FeGa2S4 (P-3m1); HSE; calculated band-gap energy: 2.32 eV
RuNiMgGa (F-43m); rVV10; calculated band-gap energy: 0.00 eV
La2Pd2SiAs (P-6m2); HSE; calculated band-gap energy: 0.00 eV
BaSrCu2Zn2 (P-3m1); GGA-PBEsol; calculated band-gap energy: 0.00 eV
Li₂ZrO₃ (lithium metazirconate) (Cmmm); HSE12; calculated band-gap energy: 5.65 eV [experiment: Li2ZrO3 (C2/c): smallest direct gap = 5.5 eV (powder, UV-vis diffuse reflectance)]
ordered BaCaSi₀.₅Ge₀.₅O₄ (Pm); evGW0@r²SCAN; calculated band-gap energy: 6.59 eV
NaK₂I₃ (I4/mmm); HSE; calculated band-gap energy: 4.67 eV
Ga₂AlP₂Bi (Imm2), same cell size and shape as Ga₂AlP₂Sb; BEEF-vdW; calculated band-gap energy: 0.00 eV
Ga₂AlAs₃ (P3m1); LDA; calculated band-gap energy: 0.62 eV
ordered Sc₀.₇₅In₀.₂₅N (Cmmm), under biaxial strain of +1.5% in the (001) plane; HSE; calculated band-gap energy: 1.82 eV
CuBiIn4 (P4/mmm); WC; calculated band-gap energy: 0.00 eV
ordered Cs₀.₅Rb₀.₅Te (Pmc2₁); HSE; calculated band-gap energy: 1.76 eV
Y₆Sb₃AsSe₂ (C2); HSE12s; calculated band-gap energy: 0.00 eV
ordered GaAs₀.₂Sb₀.₈ (Cm); HISS+SOC; calculated band-gap energy: 0.93 eV [experiment: GaAs0.2Sb0.8 (alloy, F-43m): band gap = 0.68 eV (polycrystal, 300 K, optical)]
LuRh2PtB (P4/mmm); r²SCAN; calculated band-gap energy: 0.00 eV
MgSe₂ (C2/m); SCAN+rVV10 (remark: doubtful: the gap is so narrow that the bands may be crossed or inverted); calculated band-gap energy: 0.11 eV
SbNbO₄ (Cmc2₁), under biaxial strain of -0.8% in the (001) plane; r²SCAN; calculated band-gap energy: 2.45 eV [experiment: unstrained SbNbO4 (Pna21): band gap = 3.1 eV (powder, diffuse reflectance)]
B19 TiPd (Pmma); rMS-RPBEl; calculated band-gap energy: 0.00 eV
Sr₃Sc₂O₅Te (P4/mmm); LDA; calculated band-gap energy: 2.14 eV
Sr₂SnPbO₆ (Cm); HSE; calculated band-gap energy: 2.74 eV
K₂ThSnSeS₃ (Pm); HSE; calculated band-gap energy: 1.97 eV
Mn₃Ni (Pm-3m); HISS (remark: doubtful); calculated band-gap energy: 0.00 eV
ordered PtS₀.₆SeTe₀.₄ (P3m1), at 4 GPa; rVV10; calculated band-gap energy: 0.00 eV
Ba4Se3Te (Pmmm), on the lattice of Pb4Se3Te; r²SCAN; calculated band-gap energy: 1.62 eV